[optB86b-vdW] La₃S₄ (I4̄3d): elastic stiffness c33 = 131 GPa, elastic stiffness c44 = 34.1 GPa, elastic stiffness c66 = 34.1 GPa
[BLYP] LaTi2Al20 (Fd-3m): formation energy from the elements = -0.3 eV per atom
[revPBE+D3] rock-salt RbBr (Fm-3m) (remark: without LO-TO splitting): highest-frequency Γ mode without LO–TO splitting = 84 1/cm; vs measured: RbBr (Fm-3m): highest zone-centre phonon = 88 cm⁻¹ (film, far-infrared transmission)
[r2SCAN+rVV10] YAB (YAl₃(BO₃)₄): longitudinal velocity of sound = 9.38 km s⁻¹, shear wave velocity = 4.93 km s⁻¹, T_D = 781 K; vs measured: Debye temperature = 820 K (calorimetric, approximate, from specific heat at 1.5-25 K)
[OFR2] γ-Ge₃N₄ (Fd3̄m): elastic stiffness c33 = 380 GPa, elastic stiffness c44 = 224 GPa, elastic stiffness c66 = 224 GPa
[vdW-DF3-opt2] tetragonal EuVO₄ (I4₁/amd): atomic volume = 14 Å³ per atom
[r2SCAN+D3] Cs (Im-3m): elastic stiffness c33 = 2.3 GPa, elastic stiffness c44 = 1.3 GPa, elastic stiffness c66 = 1.3 GPa; vs measured: C44 = 1.48 GPa (bcc, single crystal, 78 K)
[optB86b-vdW] hcp Tc (P63/mmc): lattice parameter a = 2.739 angstrom, unit-cell edge length c = 4.381 angstrom; vs measured: a = 2.74, c = 4.39 Å (hexagonal)
[PBEsol] NaCeP2Se6 (P21/c): local spin moment on Ce = 0.96 μ_B
[BEEF-vdW] CsCl-type CsBr (Pm-3m): formation energy from the elements = -1.9 eV per atom; vs measured: formation enthalpy = -395 kJ/mol, or -2.05 eV/atom (298 K)
[MS2] delta-NaAsSe₂: atomic volume = 26 Å³ per atom; vs measured: volume = 26.13 Å³/atom (diffraction)
[G0W0@PBE] KSbSe₂ (P1̄), on the r2SCAN+rVV10 structure: calculated band gap = 2.3 eV
[r2SCAN+D4] NaBrO₃ (P2₁3): modulus of elasticity in shear (isotropic) = 19.8 GPa, polycrystalline Young's modulus E = 49.8 GPa, ν_iso = 0.261, elastic stiffness c11 = 66.7 GPa, elastic stiffness c12 = 18.7 GPa, elastic stiffness c13 = 18.7 GPa; vs measured: shear modulus = 16.69 GPa (cubic, single crystal, 300 K, Hill average of single-crystal constants, adiabatic, ultrasonic pulse), Poisson's ratio = 0.263 (cubic, single crystal, 300 K, Hill average of single-crystal constants, adiabatic, ultrasonic pulse), C11 = 55.7 GPa (single crystal, 298 K, ultrasonic), C12 = 19.1 GPa (cubic, single crystal, 298 K)
[r2SCANh] Ba₅Nb₄O₁₅ (P3̄m1) (remark: of the electrons alone, at long wavelengths): n = 2.10, n_max − n_min = 0.122
[PBE+U] CoFe₂O₄ (Imma): net magnetization = 0.4 μB per atom; vs measured: CoFe2O4 (inverse spinel, Fd-3m): saturation moment per atom = 0.529 μB (extrapolated to 0 K)
[HISS] K₂Ce(PO₄)₂ (I4₁/amd), on the r2SCAN structure: calculated minimum vertical gap between the valence and conduction bands = 3.83 eV; vs measured: K2Ce(PO4)2 (P21/c): band gap = 2.46 eV (optical absorption)
[rVV10] δ-Y₂S₃ (P2₁/m): lattice parameter a = 10.235 angstrom, unit-cell parameter b = 4.044 angstrom, unit-cell edge length c = 17.747 angstrom, beta = 98.58 degrees
[HSE06+D3] AlB2-type MgB₂: formation energy from the elements = -0.2 eV per atom; vs measured: formation enthalpy = -55.66 kJ/mol (calorimetry)
[rVV10] natalyite (NaVSi₂O₆) (remark: in its own antiferromagnetic order): net magnetization = 0.0 μB per atom
[r2SCAN+D4] Eu2W3O12 (C2/c): formation energy from the elements = -2.7 eV per atom
[r2SCAN] wurtzite CdSe: low-frequency dielectric constant = 10; vs measured: static permittivity = 9.7 (low frequency)
[optB88-vdW] trippkeite CuAs₂O₄: elastic stiffness c33 = 140 GPa, elastic stiffness c44 = 9.1 GPa, elastic stiffness c66 = 24.3 GPa
[LAK] Cs₂CuNbSe₄ (Fddd): atomic volume = 35 Å³ per atom; vs measured: volume = 33.39 Å³/atom (293 K, diffraction)
[PBE+D3] Fe3Si (Fm-3m): net magnetization = 1.2 μB per atom; vs measured: saturation moment per atom = 1.15 μB (D0_3, polycrystal, 300 K, MPMS magnetometry)